Computed values

| Crystal | Space group | Case | Functional | Remark | Result | experiment |
|---|---|---|---|---|---|---|
| trigonal ZrWS4 | P-3m1 | - | r2SCAN+D3(BJ) | - | enthalpy of formation -1.23 eV/atom | - |
| cubic WO3 | Pm-3m | +1.5% biaxial strain in the (001) plane | BLYP | - | softest optical mode frequency at q = 0 (negative if unstable) -349.6 1/cm | - |
| In2GaAlN4 | Cm | - | DFT (PBEsol) | doubtful: it includes the strain energy of another functional's geometry | enthalpy of formation -0.45 eV/atom | - |
| spinel Ga2MgO4 | Fd-3m | - | DFT (PBEsol) | without LO-TO splitting | highest phonon wavenumber at q = 0 (without LO–TO splitting) 679 1/cm | Ga2MgO4 (alloy, Fd-3m): highest zone-centre phonon = 752.2 cm⁻¹ (Raman) |